Computed values

α-LiAlO2 (R-3m), +2.4% biaxial strain in the (0001) plane | PBEsol | ε<sub>s</sub>: 12.9
In5 N6 Sc1 (No. 157) | PBEsol (remark: doubtful) | ε<sub>s</sub>: 13.3
Hg1 S3 Se1 Zn3 (No. 156) | PBE (remark: doubtful) | ε<sub>s</sub>: 12.3
Mg2 O3 Zn1 (No. 164) | PBE | ε<sub>s</sub>: 15.4
SnO2 (P3121) | PBEsol | ε<sub>s</sub>: 8.5 [experiment: SnO2 (P42/mnm): static permittivity = 13 (298 K)]
zinc-blende ZnS (No. 216), +2% biaxial strain parallel to (001), zero out-of-plane strain | LDA | ε<sub>s</sub>: 9.2 [experiment: unstrained ZnS (F-43m): static permittivity = 8.9 (300 K, oscillator fit to infrared reflectivity)]
Ba2 F1 N1 (No. 164), (0001)-plane biaxial strain: +3% | PBE | ε<sub>s</sub>: 29.0
Cs2AgSbF6 (Fm-3m) | PBEsol | ε<sub>s</sub>: 12.7
beta-Si3N4 (P63/m) | PBEsol | ε<sub>s</sub>: 8.2 [experiment: static permittivity = 7.9 (β, ceramic, 298 K)]
O2-lithium cobalt dioxide (No. 186), (0001)-plane biaxial strain: -2.25% | PBEsol (remark: doubtful) | ε<sub>s</sub>: 14.8
zinc-blende boron monoarsenide | PBE | ε<sub>s</sub>: 9.9
Al2 F8 K1 Rb1 (No. 65) | PBEsol | ε<sub>s</sub>: 9.0
YGaN2 (R-3m) | PBE | ε<sub>s</sub>: 62.5
selenium disulphide (No. 5), +2% biaxial strain parallel to (010), zero out-of-plane strain | PBE+D3(BJ) | ε<sub>s</sub>: 9.4
Br8 Cd1 Na6 (No. 225) | PBEsol | ε<sub>s</sub>: 6.4
Ga1 In1 O6 Sc2 (No. 146) | r2SCAN+D3(BJ) | ε<sub>s</sub>: 16.0
Al6 As1 P5 (No. 156), (0001)-plane biaxial strain: +2% | PBEsol | ε<sub>s</sub>: 10.9
rock-salt magnesium monoxide | PBEsol | ε<sub>s</sub>: 10.0 [experiment: static permittivity = 9.65 (298 K, dielectric measurement)]
K3ClI2 (P-3m1), -2.4% biaxial strain in the (11-20) plane | r2SCAN | ε<sub>s</sub>: 4.9
ZnO (F-43m), -4.5% biaxial strain in the (110) plane, other dimensions held | PBEsol (remark: doubtful) | ε<sub>s</sub>: 9.4 [experiment: unstrained ZnO (P63mc): static permittivity = 8.33]
Mg1 O2 Zn1 (No. 166) | PBEsol | ε<sub>s</sub>: 16.3
Al2 Ga1 Sb3 (No. 44), under uniaxial strain of +2.25% in the [010] direction, other dimensions fixed | PBEsol (remark: doubtful) | ε<sub>s</sub>: 16.0
In1 P1 S4 (No. 82), (001)-plane biaxial strain: -2% | PBE | ε<sub>s</sub>: 9.1
Cd1 Te2 Zn1 (No. 115), (001)-plane biaxial strain: -1% | PBE (remark: doubtful) | ε<sub>s</sub>: 12.5